Simulation summary

Within SevenNet-0 (machine-learned potential), a two-dimensional structure of InGaSe2 is found to have a mean in-plane stiffness (2D Young's modulus) of 40.35 N/m.
YSc2Ga2N5 (R-3m) (fixed YSc2In2N5 cell) was studied in PBE, where its ⟨dNN⟩ equals 2.320 Å and its avg. NN distance at the Ga site (6 neighbors) equals 2.297 Å.
GaAl2PAs2 (P3m1) (+1.5% strain applied along the [0001] axis) was studied in PBE, where its me* equals 0.08 m₀.
Within PBEsol, GaAlO3 (Cm) (-0.8% biaxial strain in the (100) plane) is found to have a volume per atom of 9.9 Å³ per atom.
Within PBEsol, HfTiSnSiO8 (I-4m2) is found to have a volume per atom of 11.3 Å³ per atom.
BaPd2CTe (P4mm) (-2% biaxial strain in the (001) plane) was studied in PBEsol, where its cell parameter a equals 3.833 Å, its c-axis lattice parameter equals 6.894 Å, its mass density equals 8.028 g/cm³, its ⟨dNN⟩ equals 2.488 Å, its min. Pd–1NN distance equals 2.137 Å and its longest Pd bond length in the first coordination shell equals 2.137 Å.
Within MACE-MPA-0 (machine-learned potential), HfTaNb2Si8 (Imm2) is found to have a formation enthalpy of -0.45 eV per atom.
Within r2SCAN, LaIrSi3 (I4mm) ((001) in-plane biaxial strain of -3%) is found to have a density of states N(E) averaged over approximately EF ± 0.2 eV of 0.280 states/eV per atom, a strain energy of 25.13 meV per atom and an average in-plane stress (tensile positive) of -7.761 GPa.
Li4SrN2 (I41/amd) ((001) in-plane biaxial strain of -0.5%) was studied in PBEsol, where its me* equals 0.27 m₀.
Within PBE, LiScF4 (lithium scandium tetrafluoride) (R-3m) is found to have a mass density of 3.080 g/cm³, a ⟨dNN⟩ of 2.124 Å, a cell parameter a of 3.723 Å, a c-axis lattice parameter of 17.23 Å and an avg. NN distance at the Sc site (2 neighbors) of 2.000 Å.
Within LAK, BaPbZr2O6 (P4/mmm) is found to have a calculated minimum vertical band gap of 4.047 eV.
Within PBE, MnVN2 (R-3m) (-2% strain applied along the [11-20] axis) is found to have a cell parameter a of 2.890 Å, a c-axis lattice parameter of 14.52 Å, a mass density of 6.431 g/cm³, a ⟨dNN⟩ of 2.042 Å, a min. V–1NN distance of 2.054 Å and a longest V bond length in the first coordination shell of 2.073 Å.
HgCd3S3Se (P3m1) was studied in PBEsol, where its calculated minimum vertical band gap equals 0.309 eV.
Within PBE, trigonal selenium (P3221) (remark: doubtful) is found to have a cell parameter a of 4.510 Å. Measurements on it find a = 4.366, c = 4.954 Å (powder, X-ray diffraction reference card).
Within PET-MAD-S 1.6 (machine-learned potential), CaF2-type cobalt disilicide ((001) in-plane biaxial strain of -0.8%) is found to have a volume per atom of 12.4 Å³ per atom. In the lab, unstrained CoSi2 (Fm-3m) shows a volume of 12.87 Å³/atom (diffraction).
Within MACE-MPA-0 (machine-learned potential), AuO2 (gold dioxide) (I41/amd) is found to have a lowest optical phonon frequency at Γ (imaginary shown as negative) of 118.2 1/cm.
Within MACE-MPA-0 (machine-learned potential), HfTa3C2As2 (P3m1) is found to have a stiffness matrix element C44 of 90.01 GPa.
Pb2ZrSnO6 (Amm2) ((100) in-plane biaxial strain of -2.25%) was studied in PET-OMAD-S (machine-learned potential), where its volume per atom equals 13.6 Å³ per atom.
Within LDA (VWN), SrCa3Hg2Sn2 (P-4m2) (remark: doubtful: the gap is so narrow that the bands may be crossed or inverted) is found to have a calculated minimum vertical band gap of 0.147 eV.
Within EAM (force field), Ti2PdPt (Pmm2) is found to have a lowest optical phonon frequency at Γ (imaginary shown as negative) of 64.96 1/cm.
Within PBE, FeNiB2 (Amm2) is found to have a cell parameter a of 2.995 Å, a lattice constant b of 2.914 Å, a c-axis lattice parameter of 7.348 Å, a mass density of 7.052 g/cm³, a ⟨dNN⟩ of 1.963 Å and a min. Fe–1NN distance of 2.116 Å.
Ni2GeSi (Pmc21) (+3% strain applied along the [001] axis) was studied in PBE, where its volume per atom equals 13.1 Å³ per atom.
Within PET-OMAD-S (machine-learned potential), SnGe (P63/mmc) is found to have a ΔE relative to Cm of 70.66 meV per atom.
Within Tersoff (force field), SiGe (Pmma) ((010) in-plane biaxial strain of +1%) is found to have a volume per atom of 21.6 Å³ per atom.
Within optB86b-vdW, Cs2LiInBr6 (P4/mmm) (P4/mmm atomic arrangement with 33% mixed pairs) (remark: doubtful: it includes the strain energy of another functional's geometry) is found to have a ΔE vs. Fm-3m order of 64.24 meV per atom.
Within AM05, Bi2CSe (Cm) (fixed Bi2CTe cell) is found to have a density of states N(E) averaged over approximately EF ± 0.2 eV of 0.158 states/eV per atom and a mean Fermi velocity ⟨vF⟩ of 3.625 10⁵ m/s.
Within PET-OMAD-S+D3(BJ) (machine-learned potential), ZrPtS4 (C2/m) (-1.6% strain applied along the [001] axis) (remark: without LO-TO splitting) is found to have a highest Γ-point phonon frequency of 355 1/cm.
Ta8C5 (R-3m) was studied in MACE-MPA-0 (machine-learned potential) (remark: without LO-TO splitting), where its highest Γ-point phonon frequency equals 677 1/cm.
Within Stillinger-Weber (force field), HgZn3Te4 (P3m1) (ε_biax = +3% in the (11-20) plane, all other strains zero) is found to have a strain energy of 18.55 meV per atom and an average in-plane stress (tensile positive) of 3.237 GPa.
Within PBE, TiMoAlC (P-3m1) (+2% biaxial strain in the (0001) plane) is found to have a density of states N(E) averaged over approximately EF ± 0.2 eV of 0.297 states/eV per atom.
Mg2Hg4S3Se3 (P3m1) was studied in BLYP, where its volume per atom equals 29.1 Å³ per atom.
Cu2Al2Se3Te (C2) (-0.8% strain applied along the [100] axis) was studied in PBE, where its cell parameter a equals 12.61 Å, its lattice constant b equals 5.783 Å, its c-axis lattice parameter equals 5.777 Å, its mass density equals 4.799 g/cm³, its ⟨dNN⟩ equals 2.455 Å and its min. Al–1NN distance equals 2.432 Å.